GW (G₀W₀@PBE) gives SrTiO3 in R3m, No. 160 a calculated direct band gap of 3.731 eV. In experiments on SrTiO3 (cubic perovskite, Pm-3m), the smallest direct gap is 3.75 eV.
DFT-PBE gives cubic BAs an atomic volume of 14.0 Å3/atom. In experiments on it, the volume is 13.63 Å³/atom (diffraction).
PET-OMAD-S (machine-learned potential) predicts that AlGa3N4 in P3m1, No. 156 (-0.75% uniaxial strain along [11-20]) has a ΔE vs. the undeformed cell of 0.561 meV atom⁻¹ and a uniaxial stress (tension positive) of -2.132 GPa.
DFT-PBE gives a 2D form of HfSTe a ΔH_f of -1.04 eV atom⁻¹.
PBE0@PBE gives Rb2SrPbBr6 in P21/c (-3.6% uniaxial strain along [100], other dimensions held) a calculated band gap of 3.99 eV.
DFT-PBEsol gives ZrRuSi in P-62m (+3% biaxial strain in the (11-20) plane, other dimensions held) a calculated band gap of 0.00 eV. In experiments on unstrained ZrRuSi (Fe2P type, P-62m), the band gap is 0 eV (a metal, no gap).
DFT-PBE gives Hf2ZrRuN4 in Pmmm an atomic volume of 11.4 Å3/atom.
rev-vdW-DF2 predicts that BP in P63/mmc, No. 194 has a ΔH_f of -0.02 eV atom⁻¹. Measurements on BP (cubic, F-43m) find a formation enthalpy of -27.6 kcal/mol (298 K).
DFT-PBEsol gives InGaPAs in Cm, No. 8 (-2.25% biaxial strain in the (001) plane, other dimensions held) a calculated band gap of 0.29 eV.
PBE+D3(BJ) gives KAgGeF6 in F-43m, No. 216 (remark: doubtful) a m_h* (harmonic average over directions) of 2.605 mₑ.
DFT-PBEsol predicts that IrCo3 in R-3m (remark: doubtful) has a D(E) averaged from about 0.2 eV below to about 0.2 eV above E_F of 1.383 states/eV per atom.
PET-OMat-S (machine-learned potential) predicts that MnCoPd3Ni3 in P-4m2, No. 115 (-0.5% biaxial strain in the (001) plane) has an atomic volume of 12.9 Å3/atom.
DFT-r2SCAN predicts that LiNbO3 in Pna21, No. 33 has a calculated band gap of 3.50 eV. Experimentally, LiNbO3 (trigonal, R3c) has a band gap of 4.0 eV.
TPSS predicts that KTiPCl in R3m, No. 160 (-4.5% uniaxial strain along [0001]) has a net magnetic moment μ of 0.25 Bohr magnetons per atom.
DFT-PBE predicts that TiWCP in R3m (+3.6% biaxial strain in the (10-10) plane) has a D(E) averaged from about 0.2 eV below to about 0.2 eV above E_F of 0.571 states/eV per atom and an avg. Fermi velocity v_F of 3.624 10⁵ m/s.
r2SCAN+D3(BJ) predicts that a 2D form of Ga4SeS3 (+1.6% uniaxial strain in its plane, at right angles to a shortest lattice vector, other dimensions held) has a ΔE vs. the undeformed cell of 1.669 meV atom⁻¹ and a uniaxial membrane stress (negative in compression) of 1.360 N/m.
RPBE gives LiLaZn4Ge4 in P4mm, No. 99 (+3% uniaxial strain along [110]) a D(E) averaged from about 0.2 eV below to about 0.2 eV above E_F of 0.195 states/eV per atom.
AM05 gives CoNiCu in I4mm, No. 107 a ΔH_f of 0.07 eV atom⁻¹.
MACE-MPA-0 (machine-learned potential) predicts that CaHf2Pb2 in P4/nmm has a ΔH_f of 0.19 eV atom⁻¹.
PET-OMAD-S+D3(BJ) (machine-learned potential) gives SnF2Br2 in Cmmm, No. 65 (remark: without LO-TO splitting) a highest phonon wavenumber at q = 0 (without LO–TO splitting) of 426 cm-1.
DFT-PBE gives SrHfAu8Sb4 in C2/m, No. 12 an average Sr-site bond length (16 nearest neighbors) of 3.579 angstrom.
DFT-r2SCAN predicts that Sc2PbTe4 in Pnma, No. 62 has a m_h* (harmonic average over directions) of 0.394 mₑ.
PBE+D3(BJ) predicts that CuCl in Fm-3m has a ΔH_f of -0.26 eV atom⁻¹. As measured, CuCl (nantokite, F-43m) has a formation enthalpy of -137.2 kJ/mol (298 K).
DFT (LDA) gives In2Ga2NAs3 in Pm (+0.5% biaxial strain in the (100) plane) a ΔE vs. the undeformed cell of 0.505 meV atom⁻¹ and an average in-plane normal stress (+ tensile, − compressive) of 0.753 GPa.